Computed values

formula, space group, system, functional, remark, result, observed
monoclinic C16H6S6, "C2/c, No. 15", at a pressure of 1.5 GPa, r2SCAN+D4, -, directionally averaged hole effective mass (harmonic mean) 1.078 mₑ, -
tetragonal Na2SnMoN4, "I-4, No. 82", -, PBEsol, doubtful, directionally averaged hole effective mass (harmonic mean) 1.964 mₑ, -
monoclinic silicon tetrafluoride (SiF4), "C2/c, No. 15", -, vdW-DF-C09, doubtful, directionally averaged hole effective mass (harmonic mean) 7.369 mₑ, -
rhombohedral CaLa2SnO6, "R-3, No. 148", -, WC, -, directionally averaged hole effective mass (harmonic mean) 1.380 mₑ, -
monoclinic SrGe2I6, "C2/m, No. 12", +2% isotropic strain within the (001) plane, LDA, doubtful, directionally averaged hole effective mass (harmonic mean) 0.754 mₑ, -
triclinic C12H14N4O6Zn, "P-1, No. 2", -, rVV10, doubtful, directionally averaged hole effective mass (harmonic mean) 3.094 mₑ, -
rhombohedral B7P4Sb3, "R3m, No. 160", -, r2SCAN, doubtful: the gap is so narrow that the bands may be inverted, directionally averaged hole effective mass (harmonic mean) 0.302 mₑ, -
As2SeS2O2, C2/c, -, r2SCAN+D3(BJ), -, directionally averaged hole effective mass (harmonic mean) 0.650 mₑ, -
triclinic Li2ZnBr2I2, "P1, No. 1", -1% uniaxial strain parallel to [010], GLLB-SC, -, directionally averaged hole effective mass (harmonic mean) 1.323 mₑ, -
monoclinic Rb3KCu2Sb2, "Pm, No. 6", -3.6% axial strain along [100] at fixed cross-section, PBEsol, doubtful, directionally averaged hole effective mass (harmonic mean) 1.652 mₑ, -
anticotunnite lithium oxide, -, -0.75% uniaxial strain parallel to [001], HSE06, doubtful, directionally averaged hole effective mass (harmonic mean) 1.443 mₑ, -
trigonal barium titanium selenide (BaTiSe3), "P3m1, No. 156", in the BaTiS3 lattice, PBEsol, -, directionally averaged hole effective mass (harmonic mean) 0.895 mₑ, -
hexagonal tungsten disulfide (WS2), "P-6m2, No. 187", at a pressure of 4.5 GPa, LDA+SOC, -, directionally averaged hole effective mass (harmonic mean) 0.816 mₑ, "WS2 (single layer, P63/mmc): hole mass 0.4 m_e (monolayer, film, 110 K, ARPES)"
trigonal Mg5ZnSe3Te3, "P3m1, No. 156", -0.75% isotropic strain within the (11-20) plane, BLYP, -, directionally averaged hole effective mass (harmonic mean) 0.383 mₑ; energy relative to the unstrained structure 0.699 meV/atom; mean in-plane normal stress in the tension-positive convention -0.474 GPa, -
tetragonal zirconium titanate (ZrTiO4), "I41md, No. 109", at a pressure of 6 GPa, LDA+U, -, directionally averaged hole effective mass (harmonic mean) 1.924 mₑ, -
trigonal RbAlSe2O8, "P-3m1, No. 164", -, r2SCAN, doubtful, directionally averaged hole effective mass (harmonic mean) 2.042 mₑ, -